Calculated properties

Calculations on AuCs3I2 (P-3m1) with HSEsol yield a heat of formation of -1.17 eV atom⁻¹.
Calculations on C14 zirconium dialuminide (P6_3/mmc) with r²SCAN yield a heat of formation of -0.61 eV atom⁻¹. When it is measured, the formation enthalpy is -147 kJ/mol (298.15 K, value recommended from a review of earlier thermodynamic measurements).
With r²SCAN+rVV10, we obtain for Sn3Rh2S3 (R-3) a heat of formation of -0.66 eV atom⁻¹.
Calculations on W2TiO6 (P2_1/c) with r²SCAN yield a heat of formation of -2.46 eV atom⁻¹.
Calculations on Rh3CaTe6 (P-31m) with r²SCAN yield a heat of formation of -0.67 eV atom⁻¹.
Calculations on BiZrK (I4/mmm) with r²SCAN+rVV10 yield a heat of formation of -0.40 eV atom⁻¹.
Calculations on BaB2S (P4/nmm) with r²SCAN+rVV10 yield a heat of formation of -1.23 eV atom⁻¹.
Calculations on GaNbGe (Cmcm) with r²SCAN yield a heat of formation of -0.35 eV atom⁻¹.
Calculations on Y3IrSn2 (Pnma) with r²SCAN yield a heat of formation of -0.90 eV atom⁻¹.
With r²SCAN, we obtain for V6CN (Pnn2) a heat of formation of -0.54 eV atom⁻¹.
Calculations on CrTe16S7O56 (Pm) with r²SCAN+rVV10 yield a heat of formation of -1.29 eV atom⁻¹.
With r²SCAN, we obtain for Co16Si15As (R3) a heat of formation of -0.43 eV atom⁻¹.
Calculations on Cr2AgF7 (P-1) with r²SCAN yield a heat of formation of -2.69 eV atom⁻¹.
Calculations on Y2CsTe3 (P-3m1) with r²SCAN+rVV10 yield a heat of formation of -1.63 eV atom⁻¹.
Calculations on MoTeO6 (P-1) with r²SCAN yield a heat of formation of -1.49 eV atom⁻¹.
Calculations on Ga15AgAs15I (P3m1) with r²SCANh yield a heat of formation of -0.38 eV atom⁻¹.
Calculations on IrCo2Cu3O6 (C2/m) with r²SCAN yield a heat of formation of -0.91 eV atom⁻¹.
Calculations on H6SiC2P2O6 (R-3) with r²SCAN+rVV10 yield a heat of formation of -1.43 eV atom⁻¹.
With HSE, we obtain for YLi3N2 (Ia-3) a heat of formation of -0.84 eV atom⁻¹.
Calculations on Hf3YN2 (P6_3/mmc) with LDA yield a heat of formation of -1.39 eV atom⁻¹.
With r²SCAN+rVV10, we obtain for Bi3Rh (Pnma) a heat of formation of -0.13 eV atom⁻¹.
Calculations on Na2LiBiO4 (P42/mnm) with r²SCAN+rVV10 yield a heat of formation of -1.58 eV atom⁻¹.
With r²SCAN, we obtain for SnGeO3 (P-31m) a heat of formation of -1.66 eV atom⁻¹.
With r²SCAN, we obtain for Zn3Bi2B7N7 (P3) a heat of formation of -0.91 eV atom⁻¹.
With r²SCAN, we obtain for SrRhO3 (Pnma) a heat of formation of -1.84 eV atom⁻¹.
Calculations on Fe3GeSi3 (Pmma) with r²SCAN yield a heat of formation of -0.15 eV atom⁻¹.
With r²SCAN, we obtain for shandite-type Pb2Pd3S2 a heat of formation of -0.48 eV atom⁻¹.
With HSE, we obtain for BeZnTe2 (Pna2_1) a heat of formation of -0.55 eV atom⁻¹.
With r²SCAN, we obtain for Ti9Si12Se2S (I-4m2) a heat of formation of -0.76 eV atom⁻¹.
With r²SCAN, we obtain for manganese gallium nitride (Cmcm) a heat of formation of -0.41 eV atom⁻¹.
Calculations on La3AsS3 (P2_13) with r²SCAN yield a heat of formation of -2.32 eV atom⁻¹.
With r²SCAN, we obtain for ordered Hg0.625Zn0.375S (I-4m2) a heat of formation of -0.48 eV atom⁻¹.